Simulation summary

According to PET-MAD-S 1.6+D3(BJ) (machine-learned potential), rock-salt NaCl (space group Fm-3m) has a cell volume per atom of 21.4 A^3/atom. In experiments on NaCl (Fm-3m), the volume is 21.99 Å³/atom (293 K, diffraction).

At the GGA-PBE level, B1 silicon carbide shows an average DOS within approximately ±0.2 eV of the Fermi level of 0.148 states/eV per atom and an average band velocity magnitude at EF of 5.138 10⁵ m/s.

At the r2SCAN meta-GGA level, Pb2HfSnO6 (space group P4mm) shows a cell length a of 5.790 Å, a crystal density of 9.622 g/cc, a mean distance to the closest neighbouring atom of 2.143 Å and a mean separation ⟨d⟩ between tin and its 5 closest neighbors of 2.046 Å.

According to GGA-PBEsol, neutral V_P in AlB3P2Sb2 (space group Cmm2) (32 atoms per supercell) has an average DOS within approximately ±0.4 eV of the Fermi level of 0.151 states/eV per atom.

According to LAK, Pd3NiGe2Si2 (space group Pm) has an average DOS within approximately ±0.4 eV of the Fermi level of 0.258 states/eV per atom.

According to GGA-PBEsol, the (101) surface plane of FeCu4Al5 (space group P4/mmm) (8.6 Å thin film) (remark: doubtful) has an average DOS within approximately ±0.2 eV of the Fermi level of 0.434 states/eV per atom.

At the HSE06@PBE level, the (11-20) surface of GeSnSSe (space group R3m) (6.0 Å film) shows a calculated smallest valence-to-conduction band gap at the same k-point of 1.750 eV.

According to r2SCAN meta-GGA, neutral V_N (site 3 of 4) in Ti8N5 (space group P-4m2) (26 atoms per supercell) has a mean radial displacement of the defect's first coordination shell (positive outward) of 0.021 Å and a largest host-atom relaxation distance of 0.101 Å.

At the DFT-LDA level, GeSi3O8 (space group Cmmm) shows a calculated maximum bandgap in the neighbourhood of the Fermi energy of 3.547 eV and a calculated occupied-unoccupied gap of 3.547 eV.

According to optB88-vdW, the (11-20) surface of wurtzite MgSe (space group P63mc) (4.2 Å film) (remark: doubtful: it includes the strain energy of another functional's geometry) has a surface energy γ of 0.55 J/m^2.

According to GGA-PBEsol, P_O in zirconia (space group P42/nmc) (1 of 16 replaced) has a cell spin magnetic moment of 1 μB and a largest single-site spin moment (m_max) of 0.314 μB.

According to PBE0@PBE, ZrSnO4 (space group Pmma) has a calculated band gap Eg of 5.42 eV.

At the GGA-PBEsol level, the (11-20) surface plane of layered LiMoO2 (space group R-3m) (6.9 Å thin film) shows a mean distance to the closest neighbouring atom of 2.010 Å, a vertical distance between the film's topmost and bottommost nuclei of 5.641 Å and a shortest interatomic contact of 1.960 Å.

According to MACE-MPA-0 (machine-learned potential), a neutral Hf vacancy in HfTiO4 (space group I-4m2) (30-atom cell, from the pure elements) has an energy of formation of 15.85 eV.

According to PBE0, neutral H_i in boron nitride (space group P-6m2) (36 atoms per supercell) (remark: doubtful) has a cell spin magnetic moment of 0.500 μB and a largest single-site spin moment (m_max) of 0.050 μB.

According to DFT-LDA, LiMoC2 (space group R-3m) (remark: doubtful: it includes the strain energy of another functional's geometry) has an E_f of 0.61 eV per atom.